{"compound": "hexagonal zirconium(II) oxide", "space_group": "P-62m", "method": "DFT-PBEsol", "volume [Å³/atom]": 12.6, "measured": "ZrO (Fm-3m): volume = 12.33 Å³/atom (diffraction)"}
{"compound": "tetragonal Cu2 Hg1 S4 Si1", "space_group": "I-42m", "method": "DFT (r2SCAN)", "energy of formation [eV/atom]": -0.50}
{"compound": "trigonal Br6 Cd1 Rb1 Y1", "space_group": "P312", "method": "PET-OMAD-S (machine-learned potential)", "elastic constant C44 [GPa]": 4.91, "Poisson's ratio (Hill average)": 0.336, "longitudinal speed of sound in a polycrystal [km/s]": 2.066, "transverse speed of sound in a polycrystal [km/s]": 1.026, "elastic Debye temperature [K]": 102.9}
{"compound": "MoRh6Sn", "space_group": "P4/mmm", "method": "r²SCAN+SOC", "volume [Å³/atom]": 14.5}
{"compound": "ScRhPt2", "space_group": "P4/mmm", "system": "+2% uniaxial strain along [100]", "method": "hybrid DFT (HSE06)", "volume [Å³/atom]": 15.4}
{"compound": "tetragonal Bi1 Na3 S4", "space_group": "I-42m", "method": "DFT-PBEsol", "remark": "doubtful", "hole mass (harmonic mean over directions) [m_e]": 1.944}
{"compound": "tetragonal C4 Nb1 Ta5", "space_group": "P4/m", "method": "DFT-PBEsol", "longitudinal speed of sound in a polycrystal [km/s]": 5.890, "transverse speed of sound in a polycrystal [km/s]": 3.275, "elastic Debye temperature [K]": 476.6}
{"compound": "HfNiAl5", "space_group": "P4/mmm", "method": "PET-OMat-S (machine-learned potential)", "energy of formation [eV/atom]": -0.43}
{"compound": "cubic Au3 V1", "space_group": "Pm-3m", "method": "DFT (r2SCAN)", "net moment [μB/atom]": 0.89}
{"compound": "tetragonal Ge4 Ta3 Te4 Zr1", "space_group": "I4mm", "method": "r²SCAN+D3(BJ)", "volume [Å³/atom]": 22.1}
{"compound": "ScRhTe", "space_group": "F-43m", "system": "+0.75% biaxial strain in the (001) plane", "method": "PET-MAD-S 1.6+D3(BJ) (machine-learned potential)", "lowest optical phonon at the zone centre (negative if imaginary) [cm⁻¹]": 176.1}
{"compound": "orthorhombic Al1 Mo3 Ru4", "space_group": "Cmmm", "system": "in the unit cell of Ta3Ru4Al", "method": "hybrid DFT (HSE06)", "density of states within about 0.2 eV of the Fermi level [states/eV per atom]": 0.758}
{"compound": "tetragonal H2 Pt1 Zr2", "space_group": "I4/mmm", "method": "vdW-DF2", "lowest optical phonon at the zone centre (negative if imaginary) [cm⁻¹]": 101.9}
{"compound": "orthorhombic Ca1 S4 Sr3", "space_group": "Cmmm", "method": "DFT (r2SCAN)", "remark": "without LO-TO splitting", "top optical phonon [cm-1]": 264}
{"compound": "cubic O1 Te3 Zn4", "space_group": "P-43m", "system": "-1.5% (001) biaxial strain", "method": "AM05", "calculated band gap [eV]": 0.00}
{"compound": "tetragonal Ag1 Cu1 Hg1 S4 Sn1", "space_group": "I-4", "method": "DFT (r2SCAN)", "volume [Å³/atom]": 22.9}